Relaxed structures from a DFT study of Ni on Si's site in ZrSiO4 (I41/amd)

They can include metastable forms and reference structures, such as a clean host or a free molecule. Learned potentials proposed many of the starting structures, and made any amorphous part.

A periodic cell (NiO64Si15Zr16, charge +1, net moment 5 μB), relaxed in HSE06:
96
Lattice="6.6226 -6.6226 5.988 6.6226 6.6226 5.988 -6.6226 -6.6226 5.988" pbc="T T T"
O -1.212 -1.638 2.654
O 1.213 -1.638 2.654
Si 0 -1.643 3.734
Zr 3.389 1.656 3.777
O 3.316 -2.871 4.166
O 3.316 -0.434 4.168
O 0 -2.86 4.813
O 0 -0.418 4.807
Zr 0.001 -4.968 5.239
Si 3.312 -1.655 5.24
O -4.548 -4.969 5.672
O -2.107 -4.967 5.667
O 2.108 -4.967 5.667
O 4.55 -4.968 5.673
O 2.111 1.655 5.7
O 4.548 1.655 5.676
O 2.097 -1.652 6.314
O 4.533 -1.652 6.311
Si -3.324 -4.968 6.746
Si 3.325 -4.968 6.746
Zr 0.001 -1.665 6.73
Zr 6.623 -1.579 6.705
Zr 6.623 4.886 6.704
Si 3.329 1.655 6.759
O 6.623 -6.237 7.03
O 6.623 -3.698 7.028
O 0 -6.18 7.143
O 0 -3.754 7.142
O 6.623 0.452 7.166
O 6.623 2.858 7.166
O -3.329 -6.18 7.826
O 3.33 -6.18 7.826
O -3.329 -3.755 7.826
O 3.33 -3.755 7.826
O 3.339 0.438 7.829
O 3.339 2.873 7.829
Zr -3.311 -8.28 8.234
Zr 3.312 -8.28 8.233
Si 0 -4.967 8.214
Ni 6.624 -4.965 8.234
Zr 3.312 -1.655 8.234
Si 6.623 1.655 8.254
O -1.217 -8.251 8.638
O 1.218 -8.251 8.639
O -1.217 -1.683 8.639
O 1.218 -1.683 8.639
O 5.41 -1.675 8.642
O 7.836 -1.675 8.642
O -1.203 -4.968 9.302
O 1.203 -4.967 9.302
O 5.41 1.655 9.325
O 7.837 1.655 9.325
O 5.354 -4.968 9.438
O 7.892 -4.968 9.44
Si 0 -8.262 9.708
Si 0 -1.673 9.709
Si 6.623 -1.669 9.722
Zr 3.321 1.655 9.737
Zr 9.925 1.655 9.738
Zr 3.233 -4.967 9.764
O 3.307 -9.493 10.154
O 3.307 -7.057 10.156
O 3.308 -2.878 10.156
O 9.939 -2.878 10.157
O 3.307 -0.442 10.154
O 9.939 -0.441 10.154
O 0 -9.479 10.768
O 0 -7.043 10.792
O 0 -2.892 10.792
O 6.622 -2.894 10.795
O 0 -0.456 10.769
O 6.623 -0.452 10.801
Zr 0 -11.589 11.148
Si 3.311 -8.278 11.228
Zr 0 -4.968 11.229
Si 3.311 -1.657 11.228
Si 9.935 -1.657 11.228
Zr 6.624 -4.967 11.308
O 2.075 -4.968 11.664
O 4.512 -4.968 11.687
O 2.09 -8.274 12.299
O 4.526 -8.274 12.302
O 2.09 -1.66 12.299
O 4.526 -1.66 12.302
O 8.72 -1.66 12.302
O 11.156 -1.66 12.299
Si 3.295 -4.968 12.747
Zr 6.623 -1.647 12.717
O 6.623 -6.187 13.155
O 6.623 -3.748 13.155
O 3.285 -6.185 13.817
O 3.285 -3.75 13.817
Zr 3.312 -8.278 14.223
Si 6.623 -4.967 14.222
O 5.404 -4.967 15.289
O 7.843 -4.967 15.289

A periodic cell (NiO64Si15Zr16, charge +2), relaxed in DD-RSH-CAM with forces of up to 0.19 eV/Å left:
96
Lattice="6.6226 -6.6226 5.988 6.6226 6.6226 5.988 -6.6226 -6.6226 5.988" pbc="T T T"
O -1.209 -1.648 2.657
O 1.192 -1.637 2.652
Si -0.007 -1.644 3.745
Zr 3.425 1.656 3.721
O 3.307 -2.859 4.155
O 3.314 -0.437 4.16
O -0.005 -2.854 4.816
O -0.001 -0.42 4.81
Zr -0.008 -4.966 5.234
Si 3.308 -1.651 5.236
O 2.104 1.656 5.619
O -4.556 -4.972 5.662
O -2.12 -4.969 5.655
O 2.105 -4.964 5.655
O 4.54 -4.963 5.66
O 4.53 1.657 5.654
O 2.1 -1.653 6.317
O 4.524 -1.645 6.311
Si -3.33 -4.967 6.726
Si 3.316 -4.967 6.725
Zr -0.007 -1.672 6.727
Zr 6.617 -1.534 6.75
Si 3.305 1.657 6.722
Zr 6.616 4.847 6.75
O -0.007 -6.176 7.146
O 6.573 -6.161 7.12
O -0.007 -3.757 7.146
O 6.647 -3.771 7.119
O 6.615 0.468 7.158
O 6.616 2.844 7.157
O -3.336 -6.166 7.819
O 3.312 -6.169 7.813
O -3.326 -3.764 7.815
O 3.324 -3.768 7.819
O 3.301 0.451 7.799
O 3.3 2.859 7.803
Zr -3.312 -8.285 8.228
Zr 3.297 -8.286 8.231
Si -0.007 -4.967 8.202
Ni 6.613 -4.966 8.23
Zr 3.298 -1.649 8.23
Si 6.616 1.656 8.257
O 5.417 -1.674 8.64
O 7.818 -1.663 8.645
O -1.212 -8.282 8.66
O 1.197 -8.281 8.655
O -1.211 -1.652 8.656
O 1.198 -1.653 8.659
O -1.194 -4.967 9.302
O 1.181 -4.966 9.302
O 5.421 -5.007 9.345
O 7.81 -4.934 9.336
O 5.405 1.656 9.312
O 7.826 1.656 9.312
Si -0.005 -8.278 9.736
Zr 3.184 -4.967 9.71
Si -0.008 -1.656 9.736
Si 6.616 -1.667 9.734
Zr 3.321 1.656 9.732
Zr 9.91 1.656 9.73
O 3.299 -9.485 10.146
O 3.294 -7.059 10.146
O 3.295 -2.874 10.148
O 9.938 -2.874 10.146
O 3.301 -0.451 10.142
O 9.932 -0.449 10.146
O -0.007 -9.479 10.839
O -0.006 -7.053 10.805
O -0.008 -2.88 10.805
O 6.613 -2.892 10.798
O -0.007 -0.455 10.839
O 6.613 -0.456 10.804
Zr -0.007 -11.59 11.116
Si 3.299 -8.273 11.223
Zr -0.006 -4.967 11.224
Si 3.301 -1.659 11.223
Si 9.932 -1.66 11.224
Zr 6.615 -4.967 11.331
O 2.08 -4.967 11.642
O 4.505 -4.967 11.609
O 2.086 -8.267 12.3
O 4.511 -8.274 12.301
O 2.085 -1.665 12.299
O 4.509 -1.658 12.304
O 8.721 -1.66 12.301
O 11.146 -1.667 12.301
Si 3.304 -4.968 12.712
Zr 6.616 -1.639 12.715
O 6.618 -6.169 13.144
O 6.615 -3.765 13.144
O 3.307 -6.171 13.791
O 3.307 -3.761 13.788
Zr 3.311 -8.27 14.217
Si 6.616 -4.967 14.218
O 5.414 -4.965 15.292
O 7.818 -4.968 15.292

A periodic cell (NiO64Si15Zr16, charge +2, net moment 2 μB), relaxed in DD-RSH-CAM with forces of up to 0.19 eV/Å left:
96
Lattice="6.6226 -6.6226 5.988 6.6226 6.6226 5.988 -6.6226 -6.6226 5.988" pbc="T T T"
O -1.211 -1.619 2.636
O 1.191 -1.629 2.645
Si -0.013 -1.638 3.727
Zr 3.382 1.656 3.795
O 3.314 -2.875 4.158
O 3.325 -0.449 4.171
O -0.011 -2.848 4.804
O -0.046 -0.412 4.79
Zr -0.003 -4.967 5.243
Si 3.309 -1.665 5.234
O -2.169 -4.967 5.654
O 2.137 -4.967 5.655
O 4.597 -4.967 5.735
O 2.128 1.656 5.748
O 4.547 1.656 5.678
O -4.645 -4.967 5.772
O 2.099 -1.651 6.308
O 4.525 -1.666 6.306
Si 3.33 -4.967 6.75
Zr -0.017 -1.673 6.718
Zr 6.61 -1.506 6.687
Zr 6.609 4.817 6.687
Si -3.35 -4.967 6.76
Si 3.351 1.656 6.777
O 6.633 -6.249 7.013
O 6.634 -3.684 7.013
O -0.017 -6.168 7.125
O -0.016 -3.766 7.125
O 6.611 0.471 7.165
O 6.611 2.841 7.164
O -3.358 -6.175 7.832
O 3.328 -6.168 7.836
O -3.359 -3.76 7.833
O 3.327 -3.765 7.835
O 3.365 0.446 7.843
O 3.365 2.866 7.843
Zr -3.318 -8.277 8.233
Zr 3.293 -8.276 8.23
Si -0.025 -4.967 8.2
Zr 3.293 -1.658 8.23
Ni 6.82 -4.967 8.284
Si 6.616 1.656 8.26
O -1.217 -8.249 8.622
O 1.199 -8.242 8.626
O -1.217 -1.685 8.622
O 1.199 -1.692 8.625
O 5.411 -1.693 8.624
O 7.814 -1.682 8.633
O -1.211 -4.967 9.292
O 1.173 -4.967 9.289
O 5.416 1.656 9.334
O 7.822 1.656 9.323
O 5.369 -4.966 9.362
O 7.928 -4.968 9.54
Si -0.011 -8.259 9.692
Si -0.011 -1.674 9.692
Si 6.609 -1.674 9.715
Zr 3.33 1.656 9.729
Zr 9.9 1.656 9.713
Zr 3.168 -4.967 9.761
O 9.936 -0.437 10.146
O 3.282 -9.49 10.153
O 3.295 -7.062 10.153
O 3.295 -2.872 10.153
O 9.947 -2.862 10.159
O 3.282 -0.444 10.153
O -0.012 -9.47 10.748
O -0.012 -0.463 10.747
O -0.012 -7.042 10.777
O -0.012 -2.892 10.777
O 6.578 -2.899 10.779
O 6.612 -0.463 10.792
Zr -0.026 -11.589 11.057
Si 3.291 -8.279 11.224
Zr -0.016 -4.967 11.204
Si 3.291 -1.655 11.224
Si 9.931 -1.646 11.222
Zr 6.663 -4.967 11.348
O 2.066 -4.967 11.653
O 4.497 -4.967 11.652
O 2.07 -8.275 12.29
O 4.496 -8.282 12.301
O 2.07 -1.658 12.29
O 4.496 -1.652 12.301
O 8.722 -1.659 12.297
O 11.148 -1.644 12.294
Si 3.297 -4.967 12.726
Zr 6.606 -1.638 12.706
O 6.626 -6.182 13.15
O 6.626 -3.752 13.149
O 3.275 -6.173 13.802
O 3.275 -3.76 13.802
Zr 3.305 -8.279 14.221
Si 6.623 -4.967 14.205
O 5.402 -4.967 15.262
O 7.834 -4.967 15.274

A periodic cell (NiO64Si15Zr16, charge +1, net moment 1 μB), relaxed in DD-RSH-CAM:
96
Lattice="6.6226 -6.6226 5.988 6.6226 6.6226 5.988 -6.6226 -6.6226 5.988" pbc="T T T"
O -1.208 -1.639 2.644
O 1.194 -1.639 2.644
Si -0.007 -1.653 3.731
Zr 3.32 1.656 3.788
O 3.321 -2.876 4.165
O 3.325 -0.456 4.165
O -0.007 -2.874 4.797
O -0.007 -0.463 4.825
Zr -0.007 -4.967 5.248
Si 3.317 -1.665 5.236
O -4.61 -4.967 5.717
O -2.154 -4.967 5.657
O 2.141 -4.967 5.656
O 4.597 -4.967 5.719
O 2.122 1.656 5.725
O 4.545 1.656 5.671
O 2.114 -1.663 6.314
O 4.537 -1.662 6.303
Si -3.349 -4.967 6.75
Zr -0.007 -1.664 6.708
Zr 6.616 -1.515 6.694
Zr 6.615 4.827 6.694
Si 3.335 -4.967 6.75
Si 3.342 1.656 6.761
O 6.616 -6.237 7.02
O 6.616 -3.697 7.02
O -0.007 -6.169 7.129
O -0.007 -3.765 7.129
O 6.616 0.467 7.16
O 6.616 2.845 7.16
O -3.359 -6.176 7.819
O 3.344 -6.176 7.819
O -3.359 -3.757 7.819
O 3.344 -3.757 7.819
O 3.354 0.445 7.832
O 3.354 2.867 7.832
Zr -3.315 -8.269 8.234
Zr 3.301 -8.269 8.234
Si -0.007 -4.967 8.211
Zr 3.301 -1.664 8.234
Ni 6.615 -4.967 8.342
Si 6.616 1.656 8.253
O -1.217 -8.255 8.624
O 1.202 -8.255 8.624
O -1.216 -1.679 8.624
O 1.202 -1.679 8.624
O 5.415 -1.672 8.632
O 7.817 -1.672 8.632
O -1.21 -4.967 9.29
O 1.195 -4.967 9.29
O 5.412 1.656 9.32
O 7.82 1.656 9.32
O 5.333 -4.967 9.495
O 7.898 -4.967 9.496
Si -0.007 -8.264 9.69
Si -0.007 -1.669 9.69
Si 6.616 -1.658 9.72
Zr 3.33 1.656 9.722
Zr 9.901 1.656 9.721
Zr 3.288 -4.967 9.776
O 3.288 -9.499 10.153
O 3.283 -7.079 10.153
O 3.283 -2.855 10.153
O 9.948 -2.855 10.153
O 3.288 -0.435 10.153
O 9.944 -0.435 10.153
O -0.007 -9.476 10.745
O -0.007 -0.458 10.745
O -0.007 -7.052 10.777
O -0.007 -2.882 10.778
O 6.615 -2.848 10.813
O 6.615 -0.437 10.785
Zr -0.007 -11.589 11.055
Si 3.291 -8.287 11.224
Zr -0.007 -4.967 11.178
Si 3.291 -1.646 11.224
Si 9.94 -1.646 11.224
Zr 6.615 -4.967 11.274
O 2.064 -4.967 11.659
O 4.486 -4.967 11.713
O 2.071 -8.284 12.291
O 4.495 -8.285 12.302
O 2.071 -1.649 12.291
O 4.495 -1.648 12.303
O 8.736 -1.648 12.302
O 11.16 -1.649 12.291
Si 3.267 -4.967 12.749
Zr 6.616 -1.647 12.696
O 6.616 -6.185 13.138
O 6.616 -3.749 13.138
O 3.254 -6.178 13.82
O 3.254 -3.756 13.82
Zr 3.307 -8.287 14.222
Si 6.616 -4.967 14.184
O 5.401 -4.967 15.257
O 7.831 -4.967 15.257

A periodic cell (NiO64Si15Zr16, net moment 2 μB), relaxed in DD-RSH-CAM:
96
Lattice="6.6226 -6.6226 5.988 6.6226 6.6226 5.988 -6.6226 -6.6226 5.988" pbc="T T T"
O -1.205 -1.629 2.666
O 1.217 -1.622 2.664
Si 0.007 -1.638 3.733
Zr 3.447 1.655 3.783
O 3.312 -2.849 4.167
O 3.313 -0.429 4.168
O -0.002 -2.846 4.813
O 0.04 -0.419 4.805
Zr -0.008 -4.967 5.232
Si 3.311 -1.644 5.241
O 4.498 -4.97 5.645
O -4.508 -4.966 5.651
O -2.098 -4.966 5.678
O 2.092 -4.968 5.674
O 2.112 1.655 5.681
O 4.54 1.655 5.678
O 2.103 -1.653 6.312
O 4.518 -1.629 6.31
Si -3.318 -4.968 6.744
Si 3.31 -4.967 6.742
Zr 0.009 -1.667 6.73
Zr 6.624 -1.663 6.691
Zr 6.624 4.972 6.691
Si 3.312 1.655 6.751
O 6.598 -6.251 6.979
O 6.594 -3.685 6.978
O 0.01 -6.172 7.146
O 0.011 -3.762 7.146
O 6.63 0.449 7.168
O 6.629 2.86 7.168
O -3.316 -6.171 7.828
O 3.339 -6.174 7.817
O -3.319 -3.768 7.832
O 3.338 -3.757 7.813
O 3.321 0.446 7.824
O 3.323 2.865 7.823
Zr -3.315 -8.277 8.231
Zr 3.325 -8.275 8.232
Si 0.035 -4.967 8.221
Ni 6.456 -4.969 8.175
Zr 3.324 -1.659 8.232
Si 6.619 1.655 8.243
O -1.209 -8.236 8.631
O 1.214 -8.243 8.627
O -1.21 -1.7 8.632
O 1.213 -1.691 8.626
O 7.837 -1.693 8.649
O 5.415 -1.683 8.657
O -1.174 -4.967 9.302
O 1.225 -4.968 9.304
O 5.412 1.655 9.321
O 7.819 1.656 9.331
O 7.887 -4.969 9.382
O 5.334 -4.965 9.526
Si 0.005 -8.247 9.699
Si 0.004 -1.688 9.699
Si 6.628 -1.674 9.722
Zr 3.312 1.655 9.739
Zr 3.305 -4.967 9.779
Zr 9.924 1.655 9.758
O 3.319 -9.484 10.148
O 3.303 -7.068 10.16
O 3.3 -2.866 10.158
O 9.935 -2.883 10.158
O 9.932 -0.465 10.152
O 3.316 -0.449 10.151
O 0.007 -9.467 10.735
O 0.006 -0.468 10.735
O 0.006 -7.047 10.789
O 0.006 -2.888 10.789
O 6.665 -2.891 10.795
O 6.623 -0.465 10.801
Zr -0.001 -11.59 11.2
Si 3.317 -8.279 11.226
Si 3.317 -1.656 11.226
Si 9.934 -1.668 11.229
Zr 0.028 -4.968 11.252
Zr 6.557 -4.967 11.319
O 2.089 -4.967 11.676
O 4.498 -4.968 11.753
O 2.113 -8.276 12.302
O 4.528 -8.27 12.299
O 2.114 -1.662 12.303
O 4.529 -1.667 12.296
O 8.727 -1.658 12.303
O 11.142 -1.679 12.297
Zr 6.632 -1.644 12.718
Si 3.272 -4.968 12.78
O 6.609 -6.182 13.168
O 6.609 -3.753 13.168
O 3.268 -6.181 13.84
O 3.27 -3.756 13.841
Zr 3.307 -8.281 14.219
Si 6.615 -4.967 14.238
O 5.4 -4.968 15.296
O 7.835 -4.967 15.291

A periodic cell (NiO64Si15Zr16, charge -1, net moment 3 μB), relaxed in DD-RSH-CAM:
96
Lattice="6.6226 -6.6226 5.988 6.6226 6.6226 5.988 -6.6226 -6.6226 5.988" pbc="T T T"
O -1.21 -1.636 2.667
O 1.212 -1.636 2.668
Si 0 -1.654 3.737
Zr 3.288 1.655 3.786
O 3.31 -2.863 4.167
O 3.322 -0.452 4.167
O 0 -2.871 4.806
O 0 -0.468 4.837
Zr -0.001 -4.967 5.24
Si 3.312 -1.656 5.24
O -4.5 -4.967 5.643
O 4.5 -4.968 5.643
O -2.096 -4.967 5.673
O 2.096 -4.968 5.673
O 2.119 1.655 5.738
O 4.534 1.655 5.68
O 2.104 -1.658 6.313
O 4.516 -1.646 6.313
Si -3.313 -4.968 6.742
Si 3.314 -4.967 6.742
Zr 0 -1.66 6.725
Zr 6.624 -1.68 6.692
Zr 6.624 4.991 6.693
Si 3.339 1.655 6.771
O 6.623 -6.244 6.981
O 6.622 -3.691 6.982
O 0 -6.173 7.15
O 0.001 -3.762 7.15
O 6.623 0.446 7.164
O 6.623 2.865 7.164
O -3.331 -6.179 7.811
O 3.332 -6.178 7.812
O -3.332 -3.757 7.812
O 3.332 -3.756 7.811
O 3.343 0.443 7.839
O 3.343 2.868 7.839
Zr -3.319 -8.27 8.233
Zr 3.32 -8.27 8.235
Si 0 -4.967 8.234
Ni 6.623 -4.967 8.234
Zr 3.32 -1.665 8.234
Si 6.623 1.655 8.234
O -1.213 -8.248 8.629
O 1.214 -8.247 8.629
O -1.213 -1.688 8.629
O 1.213 -1.687 8.628
O 5.412 -1.676 8.656
O 7.833 -1.677 8.655
O -1.209 -4.967 9.304
O 1.21 -4.968 9.303
O 5.418 1.655 9.318
O 7.828 1.655 9.318
O 5.347 -4.967 9.486
O 7.899 -4.968 9.486
Si 0 -8.252 9.697
Si 0 -1.684 9.697
Si 6.623 -1.658 9.726
Zr 3.315 1.655 9.744
Zr 9.932 1.656 9.742
Zr 3.335 -4.968 9.776
O 3.314 -9.485 10.154
O 3.303 -7.073 10.156
O 3.302 -2.861 10.155
O 9.943 -2.861 10.156
O 3.313 -0.449 10.155
O 9.932 -0.45 10.154
O 0 -9.472 10.73
O 0 -0.463 10.73
O 0 -7.056 10.788
O 0 -2.879 10.788
O 6.624 -2.845 10.825
O 6.624 -0.441 10.795
Zr 0.001 -11.59 11.215
Si 3.312 -8.279 11.228
Zr 0.001 -4.968 11.227
Zr 6.623 -4.968 11.241
Si 3.311 -1.656 11.228
Si 9.934 -1.656 11.228
O 2.089 -4.967 11.668
O 4.505 -4.967 11.727
O 2.106 -8.27 12.3
O 4.518 -8.281 12.301
O 2.107 -1.666 12.301
O 4.519 -1.655 12.3
O 8.728 -1.654 12.302
O 11.139 -1.665 12.3
Zr 6.623 -1.653 12.714
Si 3.284 -4.967 12.76
O 6.623 -6.187 13.161
O 6.624 -3.748 13.16
O 3.28 -6.181 13.827
O 3.28 -3.754 13.827
Zr 3.303 -8.288 14.221
Si 6.623 -4.967 14.222
O 5.404 -4.968 15.283
O 7.842 -4.967 15.283

A periodic cell (NiO64Si15Zr16, charge -2, net moment 2 μB), relaxed in DD-RSH-CAM:
96
Lattice="6.6226 -6.6226 5.988 6.6226 6.6226 5.988 -6.6226 -6.6226 5.988" pbc="T T T"
O -1.214 -1.629 2.675
O 1.215 -1.623 2.678
Si -0.002 -1.648 3.737
Zr 3.268 1.647 3.826
O 3.307 -2.866 4.17
O 3.335 -0.46 4.17
O -0.001 -2.878 4.797
O -0.01 -0.491 4.864
Zr -0.001 -4.969 5.239
Si 3.308 -1.66 5.24
O -4.498 -4.965 5.64
O 4.48 -4.979 5.619
O -2.099 -4.966 5.683
O 2.091 -4.968 5.683
O 4.546 1.654 5.696
O 2.129 1.663 5.803
O 2.102 -1.662 6.311
O 4.508 -1.633 6.31
Si -3.323 -4.971 6.749
Si 3.32 -4.97 6.744
Zr -0.002 -1.662 6.724
Zr 6.616 -1.695 6.651
Zr 6.62 5.052 6.681
Si 3.363 1.657 6.798
O 6.607 -6.248 6.925
O 6.555 -3.644 6.866
O 0 -6.17 7.141
O -0.001 -3.765 7.144
O 6.623 0.451 7.168
O 6.625 2.874 7.172
O -3.331 -6.187 7.807
O 3.337 -6.183 7.806
O -3.355 -3.76 7.815
O 3.346 -3.754 7.803
O 3.368 0.44 7.859
O 3.373 2.873 7.86
Zr -3.327 -8.264 8.233
Zr 3.329 -8.262 8.233
Si 0.006 -4.969 8.236
Ni 6.689 -4.885 8.235
Zr 3.327 -1.672 8.234
Si 6.621 1.662 8.232
O -1.215 -8.221 8.607
O 1.218 -8.216 8.606
O -1.217 -1.707 8.619
O 1.214 -1.705 8.618
O 5.404 -1.678 8.66
O 7.831 -1.698 8.653
O -1.206 -4.967 9.299
O 1.218 -4.965 9.296
O 5.42 1.654 9.326
O 7.825 1.653 9.324
O 5.339 -4.994 9.548
O 7.942 -5.046 9.596
Si 0.002 -8.226 9.668
Si -0.001 -1.696 9.683
Si 6.62 -1.668 9.718
Zr 9.929 1.652 9.745
Zr 3.393 -4.971 9.789
Zr 3.31 1.655 9.751
O 3.311 -9.487 10.159
O 3.299 -7.079 10.158
O 3.3 -2.859 10.154
O 9.946 -2.862 10.158
O 9.925 -0.455 10.152
O 3.31 -0.45 10.161
O 0.008 -9.46 10.662
O -0.002 -0.465 10.689
O 0 -7.043 10.771
O 0.001 -2.881 10.78
O 6.627 -2.846 10.824
O 6.624 -0.445 10.785
Zr -0.015 -11.588 11.228
Si 3.31 -8.281 11.229
Zr 0.01 -4.955 11.228
Zr 6.624 -4.986 11.228
Si 3.31 -1.658 11.228
Si 9.933 -1.658 11.227
O 2.086 -4.967 11.676
O 4.502 -4.969 11.769
O 2.106 -8.266 12.297
O 4.513 -8.29 12.304
O 2.109 -1.668 12.301
O 4.519 -1.66 12.294
O 8.727 -1.657 12.296
O 11.134 -1.667 12.298
Zr 6.624 -1.659 12.703
Si 3.27 -4.969 12.774
O 6.622 -6.192 13.169
O 6.622 -3.742 13.167
O 3.259 -6.185 13.837
O 3.262 -3.754 13.839
Zr 3.294 -8.297 14.222
Si 6.624 -4.966 14.222
O 5.398 -4.969 15.275
O 7.848 -4.969 15.276

A periodic cell (NiO64Si15Zr16, charge -3, net moment 1 μB), relaxed in DD-RSH-CAM with forces of up to 0.19 eV/Å left:
96
Lattice="6.6226 -6.6226 5.988 6.6226 6.6226 5.988 -6.6226 -6.6226 5.988" pbc="T T T"
O -1.206 -1.623 2.661
O 1.234 -1.644 2.696
Si 0.001 -1.643 3.729
Zr 3.23 1.643 3.826
O 3.321 -2.878 4.186
O 3.353 -0.471 4.16
O -0.005 -2.873 4.794
O -0.048 -0.489 4.856
Zr -0.001 -4.968 5.24
Si 3.309 -1.658 5.239
O 4.478 -5.016 5.623
O -4.482 -4.922 5.627
O -2.097 -4.962 5.686
O 2.095 -4.974 5.686
O 4.55 1.653 5.702
O 2.132 1.692 5.822
O 2.091 -1.647 6.294
O 4.496 -1.615 6.319
Zr -0.009 -1.653 6.719
Zr 6.611 -1.737 6.654
Zr 6.634 5.056 6.657
Si -3.326 -4.969 6.752
Si 3.325 -4.967 6.751
Si 3.369 1.666 6.804
O 6.768 -6.297 6.861
O 6.457 -3.631 6.853
O 0.001 -6.17 7.138
O -0.002 -3.766 7.138
O 6.616 0.444 7.173
O 6.63 2.867 7.174
O -3.322 -6.202 7.785
O 3.344 -6.174 7.819
O -3.345 -3.761 7.82
O 3.324 -3.734 7.783
O 3.366 0.447 7.864
O 3.39 2.883 7.865
Zr -3.324 -8.265 8.234
Zr 3.337 -8.253 8.234
Si 0.001 -4.968 8.235
Ni 6.649 -4.942 8.234
Zr 3.325 -1.669 8.235
Si 6.623 1.656 8.232
O -1.208 -8.225 8.603
O 1.228 -8.201 8.603
O -1.227 -1.733 8.605
O 1.209 -1.711 8.604
O 7.829 -1.691 8.648
O 5.389 -1.667 8.683
O -1.21 -4.975 9.295
O 1.211 -4.96 9.294
O 5.421 1.656 9.33
O 7.824 1.653 9.33
O 7.96 -5.134 9.615
O 5.293 -4.823 9.606
Si 0.011 -8.222 9.664
Si -0.01 -1.712 9.666
Si 6.622 -1.671 9.715
Zr 9.938 1.646 9.748
Zr 3.4 -4.956 9.811
Zr 3.307 1.663 9.75
O 3.274 -2.843 10.149
O 3.323 -9.477 10.152
O 3.31 -7.076 10.161
O 9.937 -2.86 10.161
O 9.922 -0.459 10.151
O 3.301 -0.435 10.174
O 0.037 -9.459 10.646
O -0.034 -0.475 10.648
O -0.002 -7.041 10.765
O 0.001 -2.894 10.766
O 6.669 -2.827 10.841
O 6.629 -0.442 10.782
Si 3.311 -8.279 11.228
Zr 0.003 -4.966 11.229
Zr 6.624 -4.97 11.178
Si 3.313 -1.654 11.227
Si 9.934 -1.657 11.228
Zr -0.002 -11.59 11.277
O 2.075 -4.966 11.69
O 4.493 -5.001 11.807
O 2.108 -8.277 12.294
O 4.509 -8.291 12.305
O 2.125 -1.694 12.307
O 4.532 -1.667 12.282
O 11.137 -1.658 12.295
O 8.736 -1.645 12.304
Zr 6.631 -1.662 12.706
Si 3.256 -4.978 12.791
O 6.624 -6.197 13.171
O 6.622 -3.738 13.171
O 3.235 -6.195 13.851
O 3.257 -3.758 13.851
Zr 3.285 -8.305 14.222
Si 6.623 -4.967 14.222
O 5.394 -4.967 15.272
O 7.853 -4.968 15.272

A periodic cell (NiO64Si15Zr16, charge -4), relaxed in DD-RSH-CAM with forces of up to 0.20 eV/Å left:
96
Lattice="6.6226 -6.6226 5.988 6.6226 6.6226 5.988 -6.6226 -6.6226 5.988" pbc="T T T"
O -1.224 -1.651 2.671
O 1.226 -1.649 2.672
Si 0 -1.667 3.719
Zr 3.36 1.649 3.836
O 3.302 -2.879 4.178
O 3.366 -0.481 4.164
O 0.001 -2.891 4.777
O -0.003 -0.496 4.824
Zr 0 -4.973 5.228
Si 3.31 -1.668 5.241
O -2.084 -4.971 5.649
O 2.085 -4.974 5.649
O -4.474 -4.975 5.659
O 4.475 -4.972 5.66
O 2.145 1.652 5.732
O 4.573 1.65 5.752
O 4.502 -1.66 6.318
O 2.094 -1.637 6.296
Si -3.283 -4.974 6.748
Si 3.284 -4.973 6.748
Zr 6.623 -1.766 6.672
Zr 0 -1.596 6.735
Zr 6.623 5.066 6.673
Si 3.32 1.65 6.785
O 6.62 -6.286 6.913
O 6.626 -3.658 6.913
O 0 -6.181 7.138
O 0.001 -3.765 7.137
O 6.623 0.436 7.177
O 6.623 2.864 7.178
O -3.22 -6.217 7.76
O 3.226 -6.215 7.762
O -3.228 -3.731 7.763
O 3.223 -3.729 7.761
O 3.331 0.433 7.852
O 3.333 2.867 7.853
Zr -3.315 -8.257 8.23
Zr 3.316 -8.257 8.231
Si 0 -4.973 8.216
Zr 3.315 -1.689 8.231
Si 6.623 1.65 8.23
Ni 6.623 -4.969 8.454
O -1.22 -8.204 8.628
O 1.222 -8.203 8.63
O -1.222 -1.746 8.63
O 1.221 -1.745 8.629
O 5.398 -1.673 8.66
O 7.848 -1.671 8.659
O -1.189 -4.972 9.3
O 1.19 -4.973 9.3
O 5.041 -4.966 9.324
O 8.205 -4.991 9.324
O 5.414 1.65 9.309
O 7.832 1.65 9.309
Si 0 -8.225 9.682
Si 0 -1.721 9.682
Si 6.623 -1.655 9.707
Zr 3.291 1.65 9.748
Zr 9.955 1.65 9.748
Zr 3.264 -4.973 9.824
O 3.32 -9.501 10.166
O 3.264 -7.102 10.152
O 3.26 -2.843 10.152
O 9.98 -2.844 10.152
O 3.321 -0.445 10.166
O 9.927 -0.445 10.166
O -0.001 -9.456 10.68
Zr 6.623 -4.972 10.691
O 0.001 -0.488 10.679
O 0 -7.041 10.78
O 0.001 -2.904 10.782
O 6.626 -2.826 10.812
O 6.622 -0.431 10.765
Si 3.315 -8.291 11.228
Si 3.314 -1.655 11.228
Si 9.931 -1.655 11.228
Zr 0 -11.595 11.317
Zr 0 -4.972 11.266
O 2.05 -4.973 11.74
O 4.478 -4.974 11.72
O 2.121 -8.28 12.304
O 4.529 -8.263 12.286
O 2.121 -1.663 12.305
O 4.529 -1.686 12.284
O 8.717 -1.683 12.286
O 11.125 -1.665 12.304
Zr 6.623 -1.728 12.723
Si 3.303 -4.973 12.773
O 6.623 -6.278 13.32
O 6.623 -3.671 13.315
O 3.291 -6.19 13.841
O 3.291 -3.756 13.84
Zr 3.307 -8.312 14.219
Si 6.623 -4.973 14.246
O 5.394 -4.972 15.321
O 7.852 -4.971 15.321
